Calculated properties

Formula, Space group, System, Functional, Result, measured
Be2LiSiGe, "P4/nmm, #129", -, GGA-PBE, a-axis lattice constant 3.754 Å; unit-cell edge length c 10.13 Å; crystal density 2.923 g/cc; average nearest-neighbor distance ⟨dNN⟩ 2.381 Å; min. Be–1NN distance 2.196 Å; longest center-to-vertex distance in the Be coordination polyhedron 2.397 Å, -
NbTaO5, "Pm, #6", at p = 3 GPa, r²SCAN, a-axis lattice constant 3.824 Å; unit cell dimension b 3.843 Å; unit-cell edge length c 6.765 Å; crystal density 6.148 g/cc; average nearest-neighbor distance ⟨dNN⟩ 1.916 Å; min. Ta–1NN distance 1.922 Å, -
AlAgTe2, "P-3m1, #164", -1.5% (0001) biaxial strain, GGA-PBE, a-axis lattice constant 4.009 Å; unit-cell edge length c 7.178 Å; crystal density 6.483 g/cc; average nearest-neighbor distance ⟨dNN⟩ 2.881 Å; min. Al–1NN distance 2.831 Å; longest center-to-vertex distance in the Al coordination polyhedron 2.831 Å, -
NaCrO2, C2/m, +1.5% biaxial strain in the (001) plane, GGA-PBEsol, a-axis lattice constant 5.121 Å; unit cell dimension b 3.025 Å; unit-cell edge length c 5.552 Å; crystal density 4.353 g/cc; average nearest-neighbor distance ⟨dNN⟩ 2.094 Å; min. Na–1NN distance 2.341 Å, -
ordered TiSi0.75Ge0.25, "P2/m, #10", -, GGA-PBE, a-axis lattice constant 4.364 Å; unit cell dimension b 3.655 Å; unit-cell edge length c 7.593 Å; crystal density 4.790 g/cc; average nearest-neighbor distance ⟨dNN⟩ 2.621 Å; β (conventional cell) 94.44 °, -
Ga4As3Bi, "Pmm2, #25", at p = 6 GPa, GGA-PBEsol, a-axis lattice constant 4.001 Å; unit cell dimension b 8.021 Å; unit-cell edge length c 5.670 Å; crystal density 6.504 g/cc; average nearest-neighbor distance ⟨dNN⟩ 2.423 Å; min. As–1NN distance 2.381 Å, -
AlGa2P2As, "P3m1, #156", -1.2% (0001) biaxial strain, GGA-PBE, a-axis lattice constant 3.900 Å; unit-cell edge length c 19.45 Å; crystal density 3.932 g/cc; average nearest-neighbor distance ⟨dNN⟩ 2.391 Å; min. Al–1NN distance 2.385 Å; longest center-to-vertex distance in the Al coordination polyhedron 2.473 Å, -
ZrCu, "Cm, #8", +1.2% (100) biaxial strain, GGA-PBEsol, a-axis lattice constant 6.341 Å; unit cell dimension b 8.262 Å; unit-cell edge length c 5.419 Å; crystal density 7.567 g/cc; average nearest-neighbor distance ⟨dNN⟩ 2.637 Å; min. Cu–1NN distance 2.538 Å, "unstrained ZrCu (amorphous, metallic glass): density = 7.33 g/cm³"
PbBi4Te7, P-3m1, -, PBE+D3(BJ), a-axis lattice constant 4.416 Å; unit-cell edge length c 23.93 Å; crystal density 7.957 g/cc; average nearest-neighbor distance ⟨dNN⟩ 3.121 Å, "a = 4.411 Å (trigonal), density = 7.91 g/cm³ (trigonal, X-ray density)"
PdPtGe2, "Pmn21, #31", -1% uniaxial deformation along [100], GGA-PBE, a-axis lattice constant 3.657 Å; unit cell dimension b 5.838 Å; unit-cell edge length c 6.257 Å; crystal density 11.11 g/cc; average nearest-neighbor distance ⟨dNN⟩ 2.514 Å; min. Pd–1NN distance 2.509 Å, -
Mo2SeTe3, Pm, +1% biaxial strain in the (001) plane, r2SCAN+D3(BJ), a-axis lattice constant 6.306 Å; unit cell dimension b 3.471 Å; unit-cell edge length c 13.47 Å; crystal density 7.362 g/cc; average nearest-neighbor distance ⟨dNN⟩ 2.673 Å; min. Mo–1NN distance 2.520 Å, -
ZrO2, Pca21, -1.5% uniaxial strain along [010], GGA-PBE, a-axis lattice constant 5.351 Å; unit cell dimension b 5.026 Å; unit-cell edge length c 5.151 Å; crystal density 5.909 g/cc; average nearest-neighbor distance ⟨dNN⟩ 2.069 Å; min. Zr–1NN distance 2.036 Å, "ZrO2 (Pca21): a = 5.26, b = 5.068, c = 5.077 Å (diffraction, on the paper's own axes); unstrained ZrO2 (phase not stated): density = 5.9 g/cm³ (ceramic, printed as specific gravity)"
SnTiBa2O6, "P4/mmm, #123", -, GGA-PBE, a-axis lattice constant 4.110 Å; unit-cell edge length c 8.182 Å; crystal density 6.456 g/cc; average nearest-neighbor distance ⟨dNN⟩ 2.190 Å; min. O–1NN distance 1.971 Å; longest center-to-vertex distance in the O coordination polyhedron 2.120 Å, -
ordered Hf0.25Ti0.75Si, "Pm, #6", +1% uniaxial deformation along [010], GGA-PBE, a-axis lattice constant 5.073 Å; unit cell dimension b 3.718 Å; unit-cell edge length c 6.612 Å; crystal density 5.786 g/cc; average nearest-neighbor distance ⟨dNN⟩ 2.521 Å; min. Si–1NN distance 2.422 Å, -
TiZrPb2O6, "P4mm, #99", -, GGA-PBEsol, a-axis lattice constant 5.634 Å; unit-cell edge length c 4.264 Å; crystal density 7.968 g/cc; average nearest-neighbor distance ⟨dNN⟩ 2.038 Å; min. Zr–1NN distance 1.984 Å; longest center-to-vertex distance in the Zr coordination polyhedron 2.280 Å, -
Ti2ZrHfO8, "P422, #89", -1.5% uniaxial deformation along [110], r²SCAN, a-axis lattice constant 5.054 Å; unit-cell edge length c 4.885 Å; crystal density 6.568 g/cc; average nearest-neighbor distance ⟨dNN⟩ 1.919 Å; min. O–1NN distance 1.868 Å; longest center-to-vertex distance in the O coordination polyhedron 1.869 Å, -
KLaZr2O6, I-42m, -, GGA-PBEsol, a-axis lattice constant 5.711 Å; unit-cell edge length c 8.391 Å; crystal density 5.540 g/cc; average nearest-neighbor distance ⟨dNN⟩ 2.193 Å; min. O–1NN distance 2.091 Å; longest center-to-vertex distance in the O coordination polyhedron 2.098 Å, -
WTiSi4, "F222, #22", -, GGA-PBEsol, a-axis lattice constant 4.654 Å; unit cell dimension b 8.202 Å; unit-cell edge length c 8.537 Å; crystal density 7.012 g/cc; average nearest-neighbor distance ⟨dNN⟩ 2.506 Å, -
PbSiC2, "R3m, #160", -3% (0001) biaxial strain, GGA-PBE, a-axis lattice constant 3.316 Å; unit-cell edge length c 17.21 Å; crystal density 7.880 g/cc; average nearest-neighbor distance ⟨dNN⟩ 1.959 Å; min. Si–1NN distance 1.836 Å; longest center-to-vertex distance in the Si coordination polyhedron 1.994 Å, -
SnGe5, "Imm2, #44", +2.4% (100) biaxial strain, GGA-PBEsol, a-axis lattice constant 4.068 Å; unit cell dimension b 12.65 Å; unit-cell edge length c 5.974 Å; crystal density 5.205 g/cc; average nearest-neighbor distance ⟨dNN⟩ 2.524 Å; min. Ge–1NN distance 2.503 Å, -
ordered In0.5Ga0.5S, "P-6m2, #187", +1.5% uniaxial deformation along [0001], PBE+D3(BJ), a-axis lattice constant 3.722 Å; unit-cell edge length c 16.08 Å; crystal density 4.280 g/cc; average nearest-neighbor distance ⟨dNN⟩ 2.442 Å; min. S–1NN distance 2.383 Å; longest center-to-vertex distance in the S coordination polyhedron 2.501 Å, -
TaInPb2O6, "P4/mmm, #123", -, GGA-PBE, a-axis lattice constant 4.122 Å; unit-cell edge length c 8.375 Å; crystal density 9.409 g/cc; average nearest-neighbor distance ⟨dNN⟩ 2.173 Å, -
CdSiAs2, R3m, -1.2% biaxial strain in the (0001) plane, GGA-PBEsol, a-axis lattice constant 4.048 Å; unit-cell edge length c 20.39 Å; crystal density 4.998 g/cc; average nearest-neighbor distance ⟨dNN⟩ 2.401 Å; min. As–1NN distance 2.283 Å; longest center-to-vertex distance in the As coordination polyhedron 2.640 Å, "unstrained CdSiAs2 (chalcopyrite, I-42d): density = 5.117 g/cm³ (X-ray)"
YFe4Al8, I4/mmm, -, GGA-PBE, a-axis lattice constant 8.698 Å; unit-cell edge length c 5.023 Å, "a = 8.72, c = 5.04 Å (CeMn4Al8 type (ordered ThMn12), X-ray diffraction)"